Task: estimate the r2SCAN meta-GGA result for Ta2W2Mo (Cm).
Answer: lattice constant a 13.20 Å, lattice constant b 4.527 Å, lattice constant c 2.807 Å, density 16.51 g/cm³, mean distance to the nearest neighbour 2.755 Å and β of the conventional cell 98.23 °

Q: What does DFT-LDA give for TiAu4 (I4/m)?
A: The lattice constant a is 6.418 Å, the lattice constant c is 3.928 Å, the density is 17.15 g/cm³, the mean distance to the nearest neighbour is 2.771 Å and the shortest distance between two atoms is 2.762 Å.
Experiment gives it a = 6.485, c = 4.002 Å (tI10).

Task: estimate the r2SCAN meta-GGA result for ordered Sn0.375Si0.125Ge0.5 (P-43m).
Answer: lattice constant a 5.978 Å

Task: estimate the GGA-PBEsol result for Cl substituting for S (Cl_S) in potassium lutetium sulfide (C2/m) (-1.5% (10-10) epitaxial strain, dopant fraction 1/18).
Answer: lattice constant a 6.813 Å, lattice constant b 3.850 Å, lattice constant c 7.464 Å, mean distance from the doped site to its 3 nearest neighbours 2.820 Å and change in volume per atom -0.256 %

Task: estimate the GGA-PBE result for Ti substituting for Ta (Ti_Ta) in ScTaMo4 (F-43m) (on 1 of 4 sublattice sites).
Answer: lattice constant a 7.502 Å, mean distance from the doped site to its 16 nearest neighbours 3.146 Å and change in volume per atom 0.021 %

Q: What does r2SCAN meta-GGA give for Zr substituting for Nb (Zr_Nb) in HfNbCN (R3m) (on 1 of 7 sublattice sites)?
A: The lattice constant a is 3.196 Å, the lattice constant c is 15.79 Å, the mean distance from the doped site to its 6 nearest neighbours is 2.279 Å and the change in volume per atom is 1.069 %.

Task: estimate the PBE+D3(BJ) result for TaW3S6Te2 (P3m1).
Answer: lattice constant a 3.232 Å and lattice constant c 25.28 Å

Q: What does GGA-PBE give for anatase-type zirconia (I4_1/amd)?
A: The lattice constant a is 4.032 Å, the lattice constant c is 10.77 Å, the density is 4.674 g/cm³, the mean distance to the nearest neighbour is 2.084 Å and the shortest distance between two atoms is 2.084 Å.
In experiments on ZrO2 (monoclinic, P21/c), the density is 5.7 g/cm³.

Task: estimate the GGA-PBEsol result for VNbO4 (P-42_1m).
Answer: lattice constant a 4.679 Å, lattice constant c 5.895 Å, density 5.349 g/cm³, mean distance to the nearest neighbour 1.964 Å and shortest distance between two atoms 1.941 Å

Q: What does PBE+D3(BJ) give for Sb substituting for Te (Sb_Te) (site 4 of 5) in ordered WSe0.75Te1.25 (Pm) (10% Sb-doped)?
A: The lattice constant a is 6.119 Å, the lattice constant b is 3.378 Å, the lattice constant c is 13.34 Å, the mean distance from the doped site to its 3 nearest neighbours is 2.773 Å and the change in volume per atom is -0.575 %.

Q: What does GGA-PBEsol give for In substituting for Cd (site 6 of 6) in Cd3SSeTe (P3m1) (1 in 18)?
A: The lattice constant a is 4.360 Å, the lattice constant c is 21.30 Å, the mean distance from the doped site to its 4 nearest neighbours is 2.703 Å and the change in volume per atom is 0.912 %.

Task: estimate the r2SCAN meta-GGA result for Ga substituting for Ge (Ga_Ge) (site 2 of 2) in Pt3PdGe2Si2 (Pm) (25% Ga-doped).
Answer: lattice constant a 5.658 Å, lattice constant b 3.620 Å, lattice constant c 6.107 Å, mean distance from the doped site to its 8 nearest neighbours 2.651 Å and change in volume per atom -0.616 %

Task: estimate the GGA-PBEsol result for MgAl (R-3m).
Answer: lattice constant a 3.035 Å, lattice constant c 14.40 Å, density 2.224 g/cm³, mean distance to the nearest neighbour 2.972 Å and shortest distance between two atoms 2.972 Å

Task: estimate the GGA-PBE result for NaFeF3 (Cmcm).
Answer: lattice constant a 3.151 Å, lattice constant b 10.44 Å and lattice constant c 7.470 Å
When NaFeF3 (Cmcm) is measured, a = 3.138, b = 10.209, c = 7.459 Å (on the paper's own axes).

Q: What does PBE+D3(BJ) give for As substituting for S (As_S) (site 2 of 3) in ordered ZrS1.5Se0.5 (P3m1) (on 1 of 12 sublattice sites)?
A: The lattice constant a is 3.627 Å, the lattice constant c is 11.85 Å, the mean distance from the doped site to its 3 nearest neighbours is 2.634 Å and the change in volume per atom is 1.077 %.

Q: What does rVV10 give for WMo3Se2Te6 (P3m1)?
A: The lattice constant a is 3.535 Å and the lattice constant c is 27.97 Å.

Q: What does rev-vdW-DF2 give for NbMoSSe3 (P3m1)?
A: The lattice constant a is 3.338 Å and the lattice constant c is 12.73 Å.

Q: What does r2SCAN meta-GGA give for P substituting for N (P_N) in TiTaCN (R3m) (25% P-doped)?
A: The lattice constant a is 3.154 Å, the lattice constant c is 15.56 Å, the mean distance from the doped site to its 6 nearest neighbours is 2.393 Å and the change in volume per atom is 6.948 %.

Task: estimate the GGA-PBEsol result for As substituting for N (As_N) (next to 4 Hf and 2 Ti) in ordered Hf0.5Ti0.5N (P4/mmm) (25% As-doped).
Answer: lattice constant a 3.533 Å, lattice constant c 4.406 Å, mean distance from the doped site to its 6 nearest neighbours 2.503 Å and change in volume per atom 30.91 %

Task: estimate the r2SCAN meta-GGA result for A7 antimony.
Answer: lattice constant a 4.345 Å and lattice constant c 11.61 Å
Experiment gives it a = 4.31 Å (trigonal).

Task: estimate the GGA-PBE result for rock salt zirconium carbide.
Answer: lattice constant a 4.708 Å
Measurements on ZrC (Fm-3m) find a = 4.68 Å (fcc, pyrolytic deposit).

Q: What does GGA-PBE give for CaPdBr6 (R-3)?
A: The lattice constant a is 6.700 Å and the lattice constant c is 18.56 Å.

Q: What does GGA-PBEsol give for CoCuAl3 (P3m1)?
A: The lattice constant a is 4.032 Å, the lattice constant c is 4.895 Å, the density is 4.902 g/cm³, the mean distance to the nearest neighbour is 2.410 Å and the shortest distance between two atoms is 2.372 Å.

Q: What does GGA-PBEsol give for Ag2Nb2N3F3 (C2)?
A: The lattice constant a is 9.752 Å, the lattice constant b is 5.531 Å, the lattice constant c is 5.854 Å and the β of the conventional cell is 126.2 °.